Simulation summary

Within r2SCAN meta-GGA, Laves phase CsBi2 is found to have a formation energy from the elements of -0.41 eV atom⁻¹.

Within optB88-vdW, karelianite (V2O3) is found to have a formation energy from the elements of -2.56 eV atom⁻¹. Experiment gives V2O3 (R-3c) a formation enthalpy of -1219 kJ/mol, or -2.527 eV/atom (298 K).

normal spinel ZnFe2O4 was studied in GGA-PBEsol, where its formation energy from the elements equals -1.34 eV atom⁻¹. In experiments on it, the formation enthalpy is -1172 kJ/mol (298 K, Barin's thermochemical tables).

Within GGA-PBE, rhombohedral SbI3 in R-3 is found to have a formation energy from the elements of -0.36 eV atom⁻¹. Experiment gives SbI3 (R-3) a formation enthalpy of -100.4 kJ/mol (hexagonal, 298 K).

Within r2SCAN meta-GGA, orthorhombic CsYHgSe3 in Cmcm is found to have a formation energy from the elements of -1.45 eV atom⁻¹.

Within PBE+D3, orthorhombic BaCO3 in Pnma is found to have a formation energy from the elements of -2.35 eV atom⁻¹. Experimentally, it has a formation enthalpy of -1216.3 kJ/mol (witherite, 298 K).

Within HSE06, corrected for spin-orbit coupling, tetragonal Tl4CdI6 in P4/mnc is found to have a formation energy from the elements of -0.66 eV atom⁻¹.

Within SCAN, monoclinic ZrS3 in P21/m is found to have a formation energy from the elements of -1.43 eV atom⁻¹. Measurements on it find a formation enthalpy of -619.8 kJ/mol (powder, assessed value from Chemical Thermodynamics of Zirconium).

trigonal Pd3P2S8 in P-3m1 was studied in DFT-LDA, where its formation energy from the elements equals -0.34 eV atom⁻¹.

rock salt YbSe was studied in revPBE, where its formation energy from the elements equals -1.86 eV atom⁻¹. In the lab, it shows a formation enthalpy of -443.9 kJ/mol (298 K).

rock-salt CsH in Fm-3m was studied in GGA-PBEsol, where its formation energy from the elements equals -0.20 eV atom⁻¹. Measurements on CsH (Fm-3m) find a formation enthalpy of -12 kcal/mol (298 K).

Within PET-OMATPES (a learned potential that was trained on r2SCAN), at its own relaxed structure and not DFT's, pyrite CoS2 is found to have a formation energy from the elements of -0.46 eV atom⁻¹. Measurements on it find a formation enthalpy of -153.1 kJ/mol (298 K).

Within revTPSS, MoPt2-type VPt2 is found to have a formation energy from the elements of -0.56 eV atom⁻¹. As measured, it has a formation enthalpy of -111.6 kJ/mol (direct synthesis calorimetry at 1473 K).

CoPS3 in C2/m was studied in revPBE+D3, where its formation energy from the elements equals -0.32 eV atom⁻¹.

Within PBE0, orthorhombic Cs2HgCl4 in Pnma is found to have a formation energy from the elements of -1.58 eV atom⁻¹.

beta-K3AlF6 was studied in BLYP, where its formation energy from the elements equals -3.29 eV atom⁻¹. When K3AlF6 (I41/a) is measured, the formation enthalpy is -3358.1 kJ/mol.

Within BEEF-vdW, orthorhombic InBr in Cmcm is found to have a formation energy from the elements of -0.78 eV atom⁻¹. Experimentally, it has a formation enthalpy of -175.3 kJ/mol (298 K).

tetragonal ThOSe in P4/nmm was studied in revTPSS, where its formation energy from the elements equals -3.01 eV atom⁻¹.

tetragonal KO2 in I4/mmm was studied in GGA-PBE, where its formation energy from the elements equals -0.86 eV atom⁻¹. When it is measured, the formation enthalpy is -0.9829 eV/atom (tetragonal, 298 K).

tetragonal EuIr2Si2 in I4/mmm was studied in optB86b-vdW, where its formation energy from the elements equals -0.98 eV atom⁻¹.

Within revTPSS, 1T-ZrSe2 is found to have a formation energy from the elements of -1.41 eV atom⁻¹.

A-type Pr2O3 in P-3m1 (r2SCAN-optimized structure) was studied in RPA, where its formation energy from the elements equals -3.48 eV atom⁻¹. Measurements on it find a formation enthalpy of -1820 kJ/mol (A-type (hexagonal), 298.15 K).

orthorhombic IrGe in Pnma was studied in HSE06 hybrid DFT, where its formation energy from the elements equals -0.45 eV atom⁻¹. In the lab, it shows a formation enthalpy of -66.2 kJ/mol, or -0.343 eV per atom (by direct synthesis calorimetry).

Within HSE06 hybrid DFT, monoclinic AlCl3 in C2/m is found to have a formation energy from the elements of -1.65 eV atom⁻¹. In experiments on AlCl3 (C2/m), the formation enthalpy is -704.2 kJ/mol (298.15 K).

cubic CeIn3 in Pm-3m was studied in rev-vdW-DF2, where its formation energy from the elements equals -0.42 eV atom⁻¹. Measurements on it find a formation enthalpy of -47.88 kcal/mol (AuCu3 type, 298 K, DTA).

Within HSE06 hybrid DFT, orthorhombic TiB in Pnma is found to have a formation energy from the elements of -0.92 eV atom⁻¹. In experiments on it, the formation enthalpy is -160.25 kJ/mol (298 K).

Within MS2, cubic PtAs2 in Pa-3 is found to have a formation energy from the elements of -0.58 eV atom⁻¹. In experiments on it, the formation enthalpy is -175.7 kJ/mol, or -0.6071 eV/atom (powder, 298 K, torsion effusion decomposition pressures).

Within HSE06, corrected for spin-orbit coupling, D022 VPt3 in I4/mmm is found to have a formation energy from the elements of -0.57 eV atom⁻¹. When it is measured, the formation enthalpy is -110 kJ/mol (direct synthesis calorimetry at 1473 K).

A15 V3Sn in Pm-3n was studied in BEEF-vdW, with its ensemble's spread, where its formation energy from the elements equals -0.04 eV atom⁻¹. Experimentally, V3Sn (Pm-3n) has a formation enthalpy of -66.9 kJ/mol (cubic, 298 K).

Ba2CuTeO6 in C2/m was studied in optB86b-vdW, where its formation energy from the elements equals -1.96 eV atom⁻¹.

Within BEEF-vdW, tetragonal ScCu2 in I4/mmm is found to have a formation energy from the elements of -0.27 eV atom⁻¹.

Within DFT-LDA, tetragonal CsAuCl3 perovskite in I4/mmm is found to have a formation energy from the elements of -1.25 eV atom⁻¹.